Au₃Na₂KP₂ [No. 166] was studied in SG4, where its C44 equals 17.16 GPa, its Poisson's ratio (Hill) equals 0.316, its longitudinal wave velocity of the polycrystalline aggregate equals 2.884 km/s, its transverse acoustic velocity v_T in polycrystalline form equals 1.496 km/s and its Debye temperature Θ_D from the average sound velocity equals 176.2 K. Within r2SCAN+SOC, Ga_Sn (site 1 of 2) in a sheet of Sn₃Se₄ (1 in 12) (remark: doubtful: the cells may differ in a second way, such as a distortion that only some of them made, so their differences needn't come from the stated change) is found to have a work function Φ of 5.43 eV. Within optB88-vdW, Ir₅Cr (1 1 0) [No. 123] (3.8 Å film) (remark: doubtful: it includes the strain energy of another functional's geometry) is found to have a γ_surf of 3.41 J m-2. BiPr₂O₂ [No. 139] was studied in SevenNet-0 (machine-learned potential), where its volume equals 23.3 Å^3/atom. Within LDA, Ni_Si in La₄Si₂Sb [No. 122] (1 in 8) is found to have a DOS within ~0.4 eV of E_F of 0.759 states/eV per atom. Within LDA, CoTa₄P [No. 124] is found to have a DOS within ~0.4 eV of E_F of 0.741 states/eV per atom. A neutral Se vacancy in CdHgZn2Se4 [P-42m] (32-atom cell) was studied in AK13, where its theoretical largest energy gap near the Fermi level equals 1.997 eV and its theoretical energy separation between the highest filled and lowest empty states equals 1.997 eV. Within AM05, the (101) surface of InGa2Te4 [I-42m] (16.3 Å film) is found to have a theoretical E_g of 0.00 eV. In₆TiSc₅ (0 0 1) [No. 71] (13.3 Å film) was studied in PBEsol, where its DOS within ~0.2 eV of E_F equals 0.832 states/eV per atom, its spin polarization ratio near the Fermi energy equals 16.49 % and its largest local spin magnetic moment μ_spin equals 1.075 μB. Cu₂BaP₂ (1 0 0) [No. 139] (7.9 Å film) was studied in PBEsol, where its work function Φ equals 3.99 eV. Sb substituting for Sn in NbSnS2Se2 [P-3m1] (1 in 4) was studied in HSE06+D3(BJ), where its energy of substitution equals 1.46 eV. alpha-TeO₂ was studied in SCAN+rVV10, where its theoretical largest energy gap near the Fermi level equals 3.290 eV and its theoretical energy separation between the highest filled and lowest empty states equals 3.290 eV. When it is measured, the optical gap is 3.69 eV (from a Tauc plot for an indirect gap, at room temperature, by diffuse reflectance, on a powder). Within r2SCAN, AlCo₂Zr₂ (1 0 0) [No. 127] (6.9 Å film) is found to have a theoretical E_g of 0.00 eV. Within optB88-vdW, the (100) surface of Na2PdSe2 [Cmc21] (7.4 Å film) is found to have a theoretical lowest direct bandgap of 0.361 eV. An isolated sheet of WSSe [No. 58] (2 layers) was studied in sX-LDA, where its electron affinity equals 3.99 eV. Within r2SCAN, the (100) surface of PdF4 [Fdd2] (13.8 Å film) is found to have an E_vac − E_VBM of 8.97 eV. Within HSE06, neutral V_Te (site 2 of 4) in a sheet of Mo₃WSe₄Te₄ (72-atom cell) is found to have a theoretical largest energy gap near the Fermi level of 1.488 eV and a theoretical energy separation between the highest filled and lowest empty states of 1.488 eV. MgPSe₃ [No. 148] was studied in r2SCAN+D3(BJ) (remark: doubtful: differences from other cells or methods may come from unequal k-meshes, smearings or other settings), where its harmonic mean of the directional hole effective masses equals 0.858 m₀. CuAu₅Ag₄ [No. 10] was studied in HISS, where its theoretical E_g equals 0.00 eV. Within r2SCAN, Si_P in Ag₃PSe₄ [No. 31] (1 in 4) is found to have an a-axis lattice constant of 7.945 angstrom, a cell parameter along the b axis of 7.356 angstrom, a cell length c of 6.663 angstrom, a ⟨d⟩ from the doped site to its 4 NNs of 2.280 angstrom and a relative change in mean atomic volume of -0.140 %. La3Rh2PtSn3 [P31m] was studied in r2SCAN, where its DOS within ~0.4 eV of E_F equals 0.493 states/eV per atom. Within PBEsol, the (10-10) surface of Y4PdAg2Ga [R-3m] (5.8 Å film) is found to have a work function Φ of 3.31 eV. Zn₄Ag (1 1 0) [No. 87] (8.7 Å film) was studied in SCAN+rVV10 (remark: doubtful), where its DOS within ~0.2 eV of E_F equals 0.265 states/eV per atom. Ga₂ZnCu₂Se₃S₂ [No. 8] was studied in MACE-MPA-0 (machine-learned potential), where its transverse acoustic velocity v_T in polycrystalline form equals 2.318 km/s and its Debye temperature Θ_D from the average sound velocity equals 277.7 K. Nb_Ta (site 3 of 5) in Ti₃Ta₅C₈ [No. 160] (20% Nb) was studied in rev-vdW-DF2, where its DOS within ~0.4 eV of E_F equals 0.297 states/eV per atom. V₃C (1 0 0) [No. 62] (8.2 Å film) was studied in LDA, where its work function Φ equals 3.92 eV. Within PBEsol, Ca₄Mg₂As₂BiSb [No. 8] is found to have an electron band mass of 0.29 m₀. Within r2SCAN, Ga5N3SeS2 [Pmm2] is found to have a formation energy referenced to the Pmm2 phases of Ga₅N₃Se₃ and Ga₅N₃S₃ of -10.97 meV per atom. Within LDA, CoZr₂Sc (1 0 0) [No. 62] (9.2 Å film) is found to have a DOS within ~0.2 eV of E_F of 1.413 states/eV per atom. Within rev-vdW-DF2, the (100) surface of CaAg2SiSe4 [I222] (3.5 Å film) is found to have an electron affinity of 3.99 eV. Within PBEsol, neutral V_Ba (6-fold site) in 6H hexagonal perovskite Ta₂SrBa₃O₉ (30-atom cell) (remark: doubtful) is found to have a net magnetic moment of the simulation cell (spin only) of 1.998 μB. K_Sr (16-fold site) in Ga₉Sr₅ [No. 166] (1 in 10) was studied in SOGGA (remark: doubtful: it includes the strain energy of another functional's geometry), where its energy of substitution equals 1.33 eV.